Simulation summary

With HSE06@PBE, we obtain for a 2D sheet of magnesium aluminum sulfide (MgAl2S4) an ionization potential of 6.03 eV.
Calculations on SnGeC3 (R3m) with MACE-MPA-0 (machine-learned potential) yield an elastic constant C44 of 54.59 GPa, a Poisson's ratio (Hill average) of 0.352, a Vickers hardness (empirical estimate) of 7.868 GPa, a longitudinal speed of sound in a polycrystal of 6.189 km/s, a transverse speed of sound in a polycrystal of 2.957 km/s and an elastic Debye temperature of 424.7 K.
Calculations on calcium lead fluoride (CaPbF4) (R-3m) (-2% biaxial strain in the (0001) plane) with PBEsol yield an energy relative to the unstrained cell of 4.774 meV/atom and a mean in-plane stress, positive in tension of -2.227 GPa.
Calculations on ilmenite-type MgGeO3 (+1.5% uniaxial strain along [11-20], other dimensions held) with PET-MAD-S 1.6 (machine-learned potential) yield an energy relative to the unstrained cell of 2.492 meV/atom and a uniaxial stress, positive in tension of 5.423 GPa.
Calculations on cubic perovskite CsSnBr3 with PBE yield a volume of 41.3 Å³/atom.
Calculations on CuSnO2 (P4mm) with PBE+D3(BJ) yield a density of states within about 0.2 eV of the Fermi level of 0.434 states/eV per atom and a mean Fermi velocity of 3.304 10⁵ m/s.
Calculations on potassium nickel zirconium fluoride (K2Ni3ZrF12) (R-3m) with PBE+U yield a largest spin moment on one atom of 1.840 μB.
With LDA, we obtain for MnSi (F-43m) a volume of 17.9 Å³/atom. When MnSi (P213) is measured, the volume is 11.82 Å³/atom (diffraction).
With SevenNet-l3i5+D3(BJ) (machine-learned potential), we obtain for B2NP (P-6m2) (remark: doubtful: it relaxed to a cell whose proportions differ from the given one's by over 8%) a volume of 11.4 Å³/atom.
Calculations on AlH3 (R-3c) with LDA (remark: without LO-TO splitting) yield a highest zone-center phonon of 1895 cm-1.
Calculations on CrSeO4 (C2/c) (on the lattice of PdSeO4) with PBEsol yield a largest spin moment on one atom of 3.526 μB.
Calculations on Fe6SnGeC2 (P4/mmm) with PET-OMat-S (machine-learned potential) yield a bulk modulus of 201 GPa.
With PBE, we obtain for Nd2SbO2 (I4/mmm) (+1% biaxial strain in the (110) plane) (remark: doubtful: the cell may not be fully relaxed) a volume of 21.8 Å³/atom.
Calculations on LaCuCoGe2 (I-4m2) with PBEsol yield a magnetic moment of 0.19 μB/atom.
Calculations on tungsten molybdenum chromium nitride (WMo6CrN8) (Pm) with LDA yield a volume of 9.5 Å³/atom.
With HSE06@PBE, we obtain for ferroelectric LiTaO3 (R3c) (+1.5% uniaxial strain along [11-20]) a calculated smallest direct gap of 5.599 eV. Experiment gives unstrained LiTaO3 (R3c) a smallest direct gap of 4.9 eV (298 K).
With HSE06, we obtain for strontium lead titanium oxide (SrPbTi2O6) (Pmm2) (+2.4% biaxial strain in the (100) plane) a calculated smallest direct gap of 3.439 eV.
With MACE-MPA-0 (machine-learned potential), we obtain for strontium bismuth copper sulfide (SrBiCuS3) (Cmcm) a lowest optical phonon at the zone centre (negative if imaginary) of 25.08 cm⁻¹.
Calculations on Rb2N2O3Se2S (Pm) (-0.8% biaxial strain in the (001) plane) with PBEsol yield a longest distance from N to its first shell of neighbours of 1.250 Å and a strain normal to the (001) plane of 0.324 %.
With PBE+D3(BJ), we obtain for zinc tin oxide (ZnSnO2) (P21/m) (at 9 GPa) a lattice constant a of 4.620 Å, a lattice constant b of 3.253 Å, a lattice constant c of 7.104 Å, a density of 6.758 g/cm³ and a mean distance to the nearest neighbour of 2.034 Å.
With rigid-ion Morse (force field), we obtain for magnesium tin oxide (Mg2SnO4) (P-3m1) (remark: without LO-TO splitting) a highest zone-center phonon of 808 cm-1.
Calculations on cobalt cadmium oxide (CoCd5O6) (P3m1) with PBEsol (remark: doubtful) yield a density of states within about 0.4 eV of the Fermi level of 0.221 states/eV per atom.
With HSE03, we obtain for bismuth sulfide (Bi2S3) (Pnma) (on the lattice of Bi2Se3) a calculated band gap of 1.85 eV. When unstrained Bi2S3 (orthorhombic, Pnma) is measured, the band gap is 1.3 eV.
Calculations on Co3Ni2Si10 (R-3m) with LDA yield a calculated band gap of 0.00 eV.
Calculations on lanthanum yttrium gallium oxide (LaYGa2O6) (P4/mmm) (at 6 GPa) with r2SCAN yield a volume of 11.0 Å³/atom.
With PBE+U, we obtain for magnesium nickel hafnium oxide (MgNiHfO4) (P4122) a formation energy of -2.94 eV/atom.
Calculations on palladium germanide (Pd2Ge) (P63/mmc) (at 7.5 GPa) with rSCAN yield a density of states within about 0.2 eV of the Fermi level of 0.435 states/eV per atom.
With PBEsol, we obtain for TiNbW2Co8 (P3m1) (+1.5% biaxial strain in the (11-20) plane) a volume of 12.0 Å³/atom.
With vdW-DF, we obtain for Hf3Sn2Se6Te4 (P3m1) (on the lattice of Hf3Ti2Se6Te4) a calculated band gap of 0.00 eV.
Calculations on SrLaFe2O6 (P4/mmm) (no spin) with WC (remark: doubtful: it includes the strain energy of another functional's geometry) yield an energy relative to the ferromagnetic start of 802.8 meV per Fe atom.
Calculations on La2Zr2O7 (Fd-3m) (-1% uniaxial strain along [111]) with PBEsol yield a volume of 14.0 Å³/atom. Experiment gives unstrained La2Zr2O7 (Fd-3m) a volume of 14.26 Å³/atom (diffraction).
With HSE06@PBE, we obtain for Al6AsP2Sb3 (Cm) (+1.6% uniaxial strain along [001]) a calculated band gap of 0.91 eV.